Calculated properties

## Pt2Si (#139)
r2SCAN+D3(BJ)-ATM+SOC results
cell volume per atom: 15.3 Å³ per atom
expt.: volume = 15.49 Å³/atom (diffraction)

## NaHoO2 (C2/m), P2/m order with 50% unlike pairs
r2SCAN results
cell volume per atom: 13.7 Å³ per atom

## D0a Cu3Ti
PBEsol results
cell volume per atom: 12.4 Å³ per atom

## SrMgAg2In2 (#164), (0001) plane strained biaxially by +1%
TM results
cell volume per atom: 24.4 Å³ per atom

## Mg8Si3GeO16 (#6)
PBEsol results
cell volume per atom: 10.5 Å³ per atom

## K3RbZnP2 (#160)
PBEsol results
cell volume per atom: 34.4 Å³ per atom

## Pd4In3 (#148), +2.25% strain applied along the [1-100] axis
HSE06 results
cell volume per atom: 17.2 Å³ per atom

## GeAs4STe6 (#164), (0001) plane strained biaxially by +1.5%
rev-vdW-DF2 results
cell volume per atom: 27.1 Å³ per atom

## CuAl2O4 (#227), +1% strain applied along the [111] axis
MACE-MPA-0 (machine-learned potential) results
cell volume per atom: 9.8 Å³ per atom
expt.: unstrained CuAl2O4 (Fd-3m): volume = 9.33 Å³/atom (diffraction)

## La6FeBi2 (#189)
AM05 results
cell volume per atom: 30.3 Å³ per atom

## HgMn6S7 (#119)
PBEsol results
cell volume per atom: 21.5 Å³ per atom

## TaTiCo2 (#123)
PBEsol results
cell volume per atom: 13.2 Å³ per atom